Computed values

crystal, symmetry, system, method, remark, result, measured
CsBi4Te6, C2/m, -, HSE06+D3, -, average volume per atom 34.8 A^3/atom, "volume = 36.49 Å³/atom (293 K, diffraction)"
cesium silver bismuth chloride double perovskite, -, -, r²SCAN-L, -, a 10.811 Å, a = 10.777 Å (double perovskite)
cubic Laves phase ZrFe₂, -, -, r²SCAN+D4, -, average volume per atom 14.8 A^3/atom, volume = 14.83 Å³/atom (diffraction)
Sc₂Co, No. 140, -, r²SCAN+rVV10, -, average volume per atom 18.5 A^3/atom, volume = 19.04 Å³/atom (diffraction)
Ba₂YGaTe₅, No. 36, -, r²SCAN+D3, -, average volume per atom 35.4 A^3/atom, "volume = 34.73 Å³/atom (153 K, diffraction)"
potassium magnesium carbonate (K₂Mg(CO₃)₂), No. 166, -, B3LYP, -, calculated minimum direct band gap 6.44 eV, -
osmium diantimonide (OsSb₂), No. 58, on the r2SCAN structure, G0W0@PBE, -, calculated minimum direct band gap 1.01 eV, -
kamiokite (Fe₂Mo₃O₈), -, -, HSEsol, -, ΔHf -1.92 eV atom⁻¹, -
LuAu₂, No. 139, -, "PET-OMat (a learned potential that was trained on PBE), at its own relaxed structure and not DFT's", -, ΔHf -0.91 eV atom⁻¹, -
orthorhombic LuFeO₃, -, -, vdW-DF3-opt2, -, average volume per atom 10.9 A^3/atom, volume = 10.94 Å³/atom (diffraction)
Cs2KMnF6, Fm-3m, -, r²SCAN+D4, "in the listed cell's axes, as a mean over any domains of the calculated I4/mmm structure", second-order elastic constant C11 75.5 GPa; second-order elastic constant C12 22.7 GPa; second-order elastic constant C13 22.7 GPa; second-order elastic constant C33 75.5 GPa; second-order elastic constant C44 15.5 GPa; second-order elastic constant C66 15.5 GPa, -
KEuSiS₄, No. 4, -, vdW-DF-cx, -, average volume per atom 24.6 A^3/atom, "volume = 24.64 Å³/atom (170 K, diffraction)"
γ-indium monoselenide, -, -, DFT-r2SCAN, -, cohesive energy per atom 3.14 eV atom⁻¹, -
C40 tantalum disilicide, -, -, DFT-PBEsol, -, a 4.761 Å; unit-cell parameter c 6.557 Å, a = 4.784 Å (hexagonal)
lithium barium fluoride (LiBaF₃), No. 221, on the r2SCAN structure, DFT-PBEsol, "on the structure from r²SCAN, of the electrons alone, at long wavelengths", index of refraction 1.63; birefringence δ 0.000, refractive index = 1.5 (at 589 nm)
Co2MnGe, Fm-3m, -, LAK, -, a 5.785 Å, a = 5.743 Å (L2_1 full Heusler)
KEuPSe4, P21/m, -, DFT-PBEsol, -, a 6.685 Å; lattice parameter b 6.816 Å; unit-cell parameter c 9.107 Å; unit cell parameter beta 108.08 degrees, "a = 6.847, b = 6.952, c = 9.044 Å (crystal structure refinement, on the paper's own axes)"
fluorite-type AuGa₂, -, -, optB88-vdW, -, bulk modulus B 63 GPa, -
7M weberite calcium pyrotantalate, -, -, BLYP, -, calculated VBM–CBM gap 3.27 eV, -
alpha-lithium iridate, -, -, PBE0, in its own antiferromagnetic order, magnetization M 0.00 Bohr magnetons per atom, -
RbBa₂P₅O₁₅, No. 7, on the r2SCAN structure, r²SCANh, -, calculated minimum direct band gap 6.92 eV, -
zircon-type ytterbium orthovanadate, -, -, HSE06+D3, -, ΔHf -2.99 eV atom⁻¹, -
cadmium silicon phosphide chalcopyrite, -, -, OFR2, -, second-order elastic constant C33 108 GPa; second-order elastic constant C44 54.6 GPa; second-order elastic constant C66 52.3 GPa, -
VCo3, P63/mmc, -, "MACE-MPA-0 (a learned potential that was trained on PBE), at its own relaxed structure and not DFT's", -, average volume per atom 11.0 A^3/atom, VCo3 (P6/mmm): volume = 11.21 Å³/atom (diffraction)
CsErZnTe₃, No. 63, -, DFT (LDA), -, ΔHf -1.08 eV atom⁻¹, -
rutile zinc fluoride, -, -, B3LYP, -, bulk modulus B 104 GPa, bulk modulus = 105.2 GPa (adiabatic)
Co2FeSi, Fm-3m, -, HSEsol, -, ΔHf -0.53 eV atom⁻¹, "formation enthalpy = -154 kJ/mol (powder, 298 K, high-temperature direct synthesis calorimetry)"
wurtzite ZnO, P63mc, -, revTPSS, -, ΔHf -1.35 eV atom⁻¹, "formation enthalpy = -350.5 kJ/mol (wurtzite, 298.15 K)"
vacancy-ordered double perovskite cesium hexabromostannate, -, -, AM05, -, calculated VBM–CBM gap 1.60 eV, -
Cs₂CdGe₃S₈, No. 19, -, rev-vdW-DF2, -, calculated minimum direct band gap 2.12 eV, band gap = 3.38 eV (orthorhombic)
gallium phosphide (GaP), -, -, revPBE+D3, "of the electrons alone, at long wavelengths", index of refraction 3.17; birefringence δ 0.000, "refractive index = 3.452 (zinc blende, at 545 nm)"
braunite Mn₇SiO₁₂, -, -, r²SCAN0, -, ΔHf -2.27 eV atom⁻¹, "formation enthalpy = -4261 kJ/mol, or -2.208 eV/atom (braunite, powder, 298.15 K, phase equilibrium with third-law analysis)"